rVV10 predicts that rhombohedral P2Sb2S3 in R-3m has a lowest optical phonon at the zone centre (negative if imaginary) of -132.1 cm⁻¹. r2SCAN gives monoclinic PbCdSn2S4 in C2/m a lowest optical phonon at the zone centre (negative if imaginary) of -36.61 cm⁻¹. LDA gives Hf3ZrO in Pm-3m a computed band gap of 0.00 eV. TASK predicts that TiV2MoSe6 in R3 has a net moment of 0.80 μB/atom. HSE06 gives cubic niobium monosulfide in Pm-3m a volume of 18.3 Å³/atom. In experiments on NbS (P-6m2), the volume is 15.55 Å³/atom (diffraction). PBEsol predicts that monoclinic Hg3AsClI2 in Pm has a bulk modulus of 16 GPa. r²SCAN+SOC gives Mo3Al in Immm an energy of formation of -0.11 eV/atom. PBEsol gives tetragonal CsZn4BiAs2 in P4/mmm a density of states within about 0.2 eV of the Fermi level of 0.167 states/eV per atom. r2SCAN predicts that tetragonal Hf2As3S in P4mm has an energy of formation of -1.02 eV/atom. PET-OMat-S (machine-learned potential) gives tetragonal Ta4N3 in I4/mmm (+0.8% uniaxial strain parallel to [001]) a volume of 12.0 Å³/atom. r²SCAN+D4 predicts that AgZn2AlS4 in I-42m has a hole mass (harmonic mean over directions) of 0.702 m_e. HLE17 gives K2SeS in P63mc (+4.5% biaxial strain in the (0001) plane) a computed smallest direct gap of 2.048 eV. PET-OMAD-S (machine-learned potential) gives orthorhombic CdMg4SSe4 in Imm2 a shear modulus (Hill average) of 13.54 GPa, a Young's modulus (Hill average) of 37.13 GPa, a Poisson's ratio (Hill average) of 0.371, a longitudinal speed of sound in a polycrystal of 4.289 km/s, a transverse speed of sound in a polycrystal of 1.942 km/s and an elastic Debye temperature of 220.7 K. PBEsol gives wolframite-type scandium tantalate in P2/c (biaxially strained by +1.5% in the (010) plane) a lowest optical phonon at the zone centre (negative if imaginary) of 109.7 cm⁻¹. PET-MAD-S 1.6 (machine-learned potential) predicts that hexagonal KBeP in P-6m2 has a shear modulus (Hill average) of 38.44 GPa, a Young's modulus (Hill average) of 91.64 GPa, an elastic constant C11 of 143.2 GPa, an elastic constant C12 of 27.08 GPa, an elastic constant C13 of 10.13 GPa and an elastic constant C33 of 84.43 GPa. PET-OMat-S (machine-learned potential) gives HgIn4P4Se in R3m an energy of formation of -0.23 eV/atom. vdW-DF2 gives cubic iron in Fm-3m (P = 7.5 GPa) (remark: doubtful) a density of states within about 0.2 eV of the Fermi level of 1.841 states/eV per atom and a mean Fermi velocity of 3.474 10⁵ m/s. PBEsol predicts that L12 TiPd3 has a lowest optical phonon at the zone centre (negative if imaginary) of 143.8 cm⁻¹, an electron-phonon coupling constant λ of 0.069 and an electrons' mean free path at 300 K of 44.82 nm. TM predicts that trigonal GePb5C2 in P3m1 has a density of states within about 0.2 eV of the Fermi level of 0.333 states/eV per atom. HSE06 gives CdIn2SnAs4 in I-42m a mean electron mass of 0.02 m_e. rMS-RPBEl gives tetragonal TaAgNi2 in I4/mmm a computed band gap of 0.00 eV. PBEsol predicts that rhombohedral ordered Hg0.5Zn0.5Se in R3m has a lowest optical phonon at the zone centre (negative if imaginary) of 19.54 cm⁻¹. PBEsol predicts that tetragonal Ag6TaNbS8 in P-4m2 has an elastic constant C33 of 64.94 GPa, an elastic constant C44 of 9.25 GPa, a Poisson's ratio (Hill average) of 0.290, a longitudinal speed of sound in a polycrystal of 3.231 km/s, a transverse speed of sound in a polycrystal of 1.757 km/s and an elastic Debye temperature of 196.3 K. G0W0+BSE gives rhombohedral NaAgF6 in R-3 (+1% uniaxial strain parallel to [1-100]) a binding energy of the lowest direct exciton of 3.804 eV. vdW-DF3-opt1 gives Mg2As2S4BrCl in Cm a computed band gap of 1.59 eV. PET-MAD-S 1.6 (machine-learned potential) gives trigonal KLiGeF6 in P312 a volume of 14.3 Å³/atom. rev-vdW-DF2 predicts that Ag2Al2Se2TeS in P1 has an energy of mixing from AgAlSeTe and AgAlSeS in the Cc structure of 8.732 meV/atom. HISS predicts that CsTlK2I4 in P2/m has a bulk modulus of 12 GPa. LDA predicts that tetragonal La2Zn2AsSbO2 in P4mm (remark: doubtful: it includes the strain energy of another functional's geometry) has an energy of formation of -1.95 eV/atom. PBEsol predicts that tetragonal CaFeCoP2 in I-4m2 (remark: without LO-TO splitting) has a top optical phonon of 405 cm-1. r2SCAN gives trigonal Ga2NAs in P3m1 ((0001) biaxial strain, ε∥ = +1%, ε⊥ = 0) a resistivity from phonons at 300 K (in the basal plane) of 43.52 μΩ cm, a resistivity from phonons at 300 K (along c) of 72.10 μΩ cm, an electron-phonon coupling constant λ of 0.247 and an electrons' mean free path at 300 K of 13.57 nm. r²SCAN+D3(BJ) predicts that monoclinic RbAgO2 in C2/c has a static permittivity of 6.1.